Benchmark for γ-Na2BeF4 (Pnma)

Density. Calculations give 2.58 g/cm³ with r2SCAN+rVV10, 2.53 g/cm³ with r2SCAN and 2.58 g/cm³ with r2SCAN0. In the lab it is 2.47 g/cm³, 2.48 g/cm³ (γ (orthorhombic)) and 2.475 g/cm³ (orthorhombic S1_2).

Volume. Calculations give 12.05 Å³/atom with r2SCAN+rVV10, 12.06 Å³/atom with r2SCAN0 and 12.26 Å³/atom with r2SCAN. Measurements give 12.49 Å³/atom (diffraction).